DFT results

formula & symmetry & case & functional & result & lab value \\
\hline
B2 N1 P1 & #38 & ε_[100] = -4.5%, uniaxial & PBE+D3(BJ) & G$_{VRH}$ 70.83 GPa; Hill-averaged Young's modulus 185.8 GPa; strain energy per atom 31.09 meV atom⁻¹; σ$_{uniaxial}$ (tensile > 0) -19.18 GPa; VRH Poisson's ratio 0.312 & - \\
zinc-blende SiGe & - & ε$_{biax}$ = -1.6% in the (001) plane & LDA & strain energy per atom 5.317 meV atom⁻¹; avg. in-plane stress (+ = tension) -2.582 GPa & - \\
half-Heusler TiCoSb & F-43m & -1.2% biaxial strain in the (001) plane & PBEsol & lowest q = 0 optical phonon frequency ν$_{opt}$ (minus sign if imaginary) 233.2 cm⁻¹; Tr(κ$_{L}$)/3 at room temperature 26.59 W/m-K; κ$_{lat}$ ⊥ c at room temperature 27.07 W/m-K; κ$_{L}$ along the c axis at room temperature 25.65 W/m-K; directionally averaged lattice thermal conductivity at room temperature without isotope scattering 27.25 W/m-K & unstrained TiCoSb (F-43m): thermal conductivity 19 W/(m K) (polycrystal, 295 K) \\
W2N & I41/amd & on the lattice of Ti2N & PBEsol & ρ$_{0λ}$ along c 6.618 10⁻¹⁶ Ω m² & - \\
fluorite-type lanthanum dihydride & #225 & - & PBEsol & λ$_{e}$-ph 0.197; electron mean free path at room temperature 10.53 nm & - \\
Ag3 Se4 V1 & #217 & - & PET-MAD-S 1.6 (machine-learned potential) & volume 21.3 Å3/atom & - \\
Al2 B1 P3 & #156 & - & PBEsol & G$_{VRH}$ 54.96 GPa; Hill-averaged Young's modulus 139.0 GPa; C$_{11}$ 166.6 GPa; C$_{12}$ 53.31 GPa; C$_{13}$ 54.51 GPa & - \\
indium phosphide & - & ε$_{biax}$ = +1.5% in the (111) plane & GW (G₀W₀@PBE) & calculated energy band gap 0.92 eV & unstrained InP (zincblende, F-43m): band gap 1.34 eV (300 K, direct) \\